Compound & Space group & System & Theory & Volume per atom [Å^3/atom] & experimental value \\
\hline
MnRhCoGe (manganese rhodium cobalt germanide) & F-43m, #216 & uniaxial strain ε = -2% along [111] & r²SCAN & 12.7 & - \\
thortveitite-type copper pyroarsenate & - & uniaxial strain ε = -0.8% along [001] & PBEsol & 12.4 & unstrained Cu2As2O7 (C2/c): volume 12.40 Å³/atom (293 K, diffraction) \\
CrPb4S2Te3 & I4mm & - & PET-OMat-S (machine-learned potential) & 30.3 & - \\
UCu5 & F-43m & - & HSE06 & 14.3 & - \\
LuVNO & P4/mmm, #123 & - & HSE06 & 11.9 & - \\
In2Te3 & Cmc21 & +1% biaxial strain in the (001) plane & r²SCAN+D3(BJ) & 34.6 & unstrained In2Te3 (F-43m): volume 35.18 Å³/atom (diffraction) \\
ScInTeS5 & P1, #1 & - & PBEsol & 27.3 & - \\
TaW2Pt & Fm-3m & - & BEEF-vdW & 16.6 & - \\